Simulation summary

When H5 Mn1 Rb3 in I4/mcm is calculated with r²SCAN+rVV10, the formation energy is -0.2 eV atom⁻¹.
We ran r²SCAN on Ir1 Sm1 Sr1 in Cmcm (remark: 4f moments left out) and found that its net magnetization is 0.0 μ_B/atom.
When cubic NaMn$_{7}$O$_{12}$ is calculated with r²SCAN+U, the atomic volume is 10 Å³ per atom.
When Pt2Al3 in P-3m1 (no spin) is calculated with r²SCAN, the computed electronic band gap is 0.0 eV.
We ran r²SCAN on Cs2PdAs2 in Cmcm and found that its net magnetization is 0.0 μ_B/atom.
We ran r²SCAN on Ag1 Ni1 O8 Se2 in P$\bar{1}$ and found that its atomic volume is 13 Å³ per atom.
When Li1 N1 O1 Si1 in Pca2$_{1}$ is calculated with r²SCAN, the formation energy is -2.0 eV atom⁻¹.
When Pd6CdZn in P4/mmm is calculated with r²SCAN, the atomic volume is 15 Å³ per atom.
When Br2 Cl10 Cs2 Hg5 in C2/m is calculated with r²SCAN+rVV10, the net magnetization is 0.0 μ_B/atom.
We ran r²SCAN linear response, mean field on CsCoO2 in C2 and found that its Néel temperature in the mean-field approximation (linear response) is 706 K.
When Br3 Hg1 Y1 in P$\bar{3}$ is calculated with r²SCAN+rVV10, the formation energy is -1.7 eV atom⁻¹.
When B2 LaZn is calculated with r²SCAN, the formation energy is -0.3 eV atom⁻¹. When it is measured, the formation enthalpy is -59.99 kJ/mol (powder, 298 K, solution calorimetry in liquid tin).
We ran r²SCAN+rVV10 on SnI4 in P-43m and found that its first-step mass loss due to I release is 40.5 %.
We ran HSE06 on Au2 Li1 Na1 S4 in C2/m and found that its formation energy is -0.5 eV atom⁻¹.
We ran r²SCAN on SmAu2In in Fm-3m (remark: 4f moments left out) and found that its net magnetization is 0.0 μ_B/atom.
We ran PBE on As2 Cr1 La1 in P4/nmm and found that its largest site-resolved magnetic moment is 2.78 μ_B, its volume magnetization μ$_{0M}$ is 0.00 T, its magnitude of the spin polarization at the Fermi level is 0.0 % and its E(lowest non-FM order) − E(FM) is -286 meV per magnetic atom.